Crystal  Space group  Theory  Remark  Result  experiment
Mg2HgCdS4  No. 121  HSE  -  theoretical minimum vertical gap between the valence and conduction bands 2.62 eV  -
AgZn2InS4  No. 82  r2SCAN+rVV10  -  theoretical minimum vertical gap between the valence and conduction bands 1.43 eV  -
HgCd2S3  Cc  HSE  -  theoretical minimum vertical gap between the valence and conduction bands 1.48 eV; theoretical Eg^SOC 1.47 eV; theoretical density 5.63 g/cc; E_compound − E_competing phases 3 meV/atom  -
Tl2Ti2O5  No. 12  HSE  -  theoretical minimum vertical gap between the valence and conduction bands 3.35 eV  -
pyroxene-type BiGaO3  -  HSE  -  theoretical minimum vertical gap between the valence and conduction bands 3.18 eV; theoretical Eg^SOC 2.96 eV; theoretical density 7.74 g/cc; E_compound − E_competing phases 15 meV/atom  -
Mg2ZnBN3  No. 194  HSE  -  theoretical minimum vertical gap between the valence and conduction bands 2.10 eV  -
Si2Se  No. 63  HSE  -  theoretical minimum vertical gap between the valence and conduction bands 0.56 eV  -
CuTaO3  No. 167  HSE  -  theoretical minimum vertical gap between the valence and conduction bands 2.14 eV  band gap 2.23 eV (powder, diffuse reflectance)
Cd4BeTe5  No. 82  HSE  -  theoretical minimum vertical gap between the valence and conduction bands 1.98 eV  -
AcAlO3  No. 221  HSE  -  theoretical minimum vertical gap between the valence and conduction bands 5.59 eV  -
mullite-type Bi2Ga4O9  -  HSE  -  theoretical minimum vertical gap between the valence and conduction bands 4.28 eV; theoretical Eg^SOC 4.07 eV  band gap 2.75 eV (powder)
CsGaO2  No. 227  HSE  -  theoretical minimum vertical gap between the valence and conduction bands 4.79 eV; theoretical Eg^SOC 4.79 eV; theoretical density 5.21 g/cc; E_compound − E_competing phases 51 meV/atom  -
MgZn3Te4  P-4m2  HSE  -  theoretical minimum vertical gap between the valence and conduction bands 2.45 eV; theoretical Eg^SOC 2.15 eV  MgZn3Te4 (alloy, F-43m): band gap 2.4 eV (UV-vis-NIR transmittance)
CsDyS2  No. 166  HSE  4f levels left out  theoretical minimum vertical gap between the valence and conduction bands 3.61 eV; theoretical Eg^SOC 2.93 eV  -
K4NiO4  No. 137  r²SCAN  -  theoretical minimum vertical gap between the valence and conduction bands 0.32 eV  -
ZnHfN2  No. 33  HSE  -  theoretical minimum vertical gap between the valence and conduction bands 4.31 eV; theoretical Eg^SOC 3.69 eV  -
Ti(CO3)2 (titanium(IV) carbonate)  No. 14  HSEsol  -  theoretical minimum vertical gap between the valence and conduction bands 3.54 eV; theoretical density 2.59 g/cc; E_compound − E_competing phases -7 meV/atom  -
AuAl7W12O48  No. 1  HSE  -  theoretical minimum vertical gap between the valence and conduction bands 3.16 eV  -
CuCdAlS3  No. 21  HSE  -  theoretical minimum vertical gap between the valence and conduction bands 2.34 eV; theoretical Eg^SOC 2.33 eV; theoretical density 3.99 g/cc; E_compound − E_competing phases 24 meV/atom  -
Rb2Cd3SnP4  No. 8  HSE06+D3  -  theoretical minimum vertical gap between the valence and conduction bands 0.18 eV; theoretical Eg^SOC 0.18 eV; theoretical density 4.86 g/cc; E_compound − E_competing phases 2 meV/atom  -
Lu2Se2S  No. 71  HSE  -  theoretical minimum vertical gap between the valence and conduction bands 2.20 eV; theoretical Eg^SOC 1.59 eV  -
MgCd2O3  No. 164  HSE  -  theoretical minimum vertical gap between the valence and conduction bands 2.11 eV; theoretical Eg^SOC 2.09 eV; theoretical density 6.97 g/cc; E_compound − E_competing phases 53 meV/atom  -
YAg2Ga2Al7S16  No. 5  HSE  -  theoretical minimum vertical gap between the valence and conduction bands 2.93 eV; theoretical Eg^SOC 2.92 eV; theoretical density 3.01 g/cc; E_compound − E_competing phases 76 meV/atom  -
Cd3BeTe4  No. 121  HSE  -  theoretical minimum vertical gap between the valence and conduction bands 1.98 eV; theoretical Eg^SOC 1.68 eV  -